rhombohedral Ir<sub>3</sub>TeBr<sub>7</sub> (space group R3m); r²SCAN+rVV10; crystallographic density D<sub>x</sub> 7.21 g/cc; E<sub>hull</sub> (compound itself excluded from the hull) 30 meV atom⁻¹; atomization energy per atom 3.59 eV per atom
EuCdPb (space group P63mc); r²SCAN; crystallographic density D<sub>x</sub> 8.99 g/cc; E<sub>hull</sub> (compound itself excluded from the hull) -75 meV atom⁻¹; atomization energy per atom 2.59 eV per atom; D(E<sub>F</sub>) 0.13 per eV per atom
monoclinic AuTiF<sub>5</sub> (space group C2); r²SCAN; crystallographic density D<sub>x</sub> 5.28 g/cc; E<sub>hull</sub> (compound itself excluded from the hull) 90 meV atom⁻¹; atomization energy per atom 4.51 eV per atom
triclinic CoMn<sub>2</sub>F<sub>6</sub> (space group P-1); r²SCAN+U; mean atomic volume 12.6 Å³/atom
trigonal TiVCSe (space group P-3m1); GGA-PBE; mean atomic volume 12.9 Å³/atom
rhombohedral Li<sub>2</sub>SnF<sub>6</sub> (space group R-3); r²SCAN+rVV10; formation energy per atom -2.92 eV per atom
Tl2PbBr4 (space group Pbam); r²SCAN+rVV10; crystallographic density D<sub>x</sub> 6.24 g/cc; atomization energy per atom 2.95 eV per atom
rhombohedral AgVF<sub>6</sub> (space group R-3); r²SCAN+U; formation energy per atom -2.45 eV per atom
orthorhombic NiSO<sub>4</sub> (space group Cmcm); GGA-PBE; G 49 GPa; Young's modulus E 122 GPa
RbUO3Cl (space group P21/m); r²SCAN+rVV10; mean atomic volume 20.5 Å³/atom [experiment: volume = 20.88 Å³/atom (296 K, diffraction)]
tetragonal Tl<sub>2</sub>NiMnCl<sub>6</sub> (space group P4/mmm); r²SCAN+U; mean atomic volume 24.1 Å³/atom
monoclinic MnFeSi<sub>2</sub> (space group P2<sub>1</sub>); r²SCAN (remark: the crystal is unstable); energy liberated on incorporation of F<sub>2</sub> 8.63 eV per molecule
KCoAs (space group P4/nmm); r²SCAN; largest atom-resolved magnetic moment 0.95 μB; saturation magnetisation μ_0M_s 0.00 T; magnitude of the spin polarisation of the Fermi-level density of states 0.0 %; FM stabilisation energy against the most favourable competing order -24.9 meV per magnetic atom
monoclinic MnFeF<sub>5</sub> (space group C2); r²SCAN+U; formation energy per atom -2.74 eV per atom
tetragonal KNO<sub>3</sub> (space group P4bm); GGA-PBE; crystallographic density D<sub>x</sub> 2.19 g/cc; E<sub>hull</sub> (compound itself excluded from the hull) 26 meV atom⁻¹; atomization energy per atom 4.09 eV per atom [experiment: KNO3 (Pnma): cohesive energy = 1804.1 kJ/mol (298 K); KNO3 (niter, orthorhombic, Pnma): density = 2.1 g/cm³]
orthorhombic NaMn<sub>2</sub>O<sub>3</sub>(OH) (space group Cmc2<sub>1</sub>); r²SCAN+U+rVV10; magnetization M 0.00 μB/atom
hexagonal BeWN<sub>2</sub> (space group P6<sub>3</sub>mc); r²SCANh; mean atomic volume 8.8 Å³/atom
monoclinic Li<sub>2</sub>V<sub>3</sub>O<sub>5</sub> (space group C2/m); r²SCAN+U; mean atomic volume 8.9 Å³/atom
CsAgSiCl6 (space group P-421m); r²SCAN+rVV10; magnetization M 0.00 μB/atom
Ba2WCu2P4 (space group P42/nnm); HSE; calculated E<sub>gap</sub> 0.08 eV
orthorhombic Ra<sub>2</sub>ScNbO<sub>6</sub> (space group Amm2); r²SCAN; formation energy per atom -3.28 eV per atom
triclinic Ni(ClO<sub>2</sub>)(SeO<sub>4</sub>) (space group P-1); r²SCAN+U; crystallographic density D<sub>x</sub> 3.48 g/cc; E<sub>hull</sub> (compound itself excluded from the hull) 73 meV atom⁻¹
monoclinic GdMoO<sub>4</sub>Cl (space group C2/m); r²SCAN+rVV10; mean atomic volume 17.6 Å³/atom
orthorhombic perovskite SrHfO<sub>3</sub> (space group Pnma); r²SCAN; mean atomic volume 13.7 Å³/atom
SrCrSb (space group P4/nmm); r²SCAN; crystallographic density D<sub>x</sub> 5.23 g/cc; E<sub>hull</sub> (compound itself excluded from the hull) 78 meV atom⁻¹; atomization energy per atom 3.31 eV per atom
NdMgRh4 (space group F-43m); r²SCAN; mean atomic volume 17.2 Å³/atom
tetragonal MgBe<sub>3</sub>S<sub>4</sub> (space group I-42m); r²SCAN+rVV10; formation energy per atom -1.28 eV per atom
trigonal Rb<sub>2</sub>CuAuC<sub>4</sub> (space group P-3m1); r²SCAN; magnetization M 0.00 μB/atom
KLiPtSe3 (space group C2/m); HSE; calculated E<sub>gap</sub> 1.14 eV
orthorhombic NaTaO<sub>3</sub> (space group Pnma); r²SCAN; crystallographic density D<sub>x</sub> 7.15 g/cc; E<sub>hull</sub> (compound itself excluded from the hull) -57 meV atom⁻¹; atomization energy per atom 6.41 eV per atom [experiment: density = 7.119 g/cm³ (perovskite type, X-ray cell volume)]
trigonal CeMg<sub>2</sub>C<sub>2</sub> (space group P-3m1); r²SCAN; mean atomic volume 15.0 Å³/atom
Tl2HgPdF6 (space group Fm-3m); r²SCAN; largest atom-resolved magnetic moment 1.30 μB; saturation magnetisation μ_0M_s 0.00 T; FM stabilisation energy against the most favourable competing order -73 meV per magnetic atom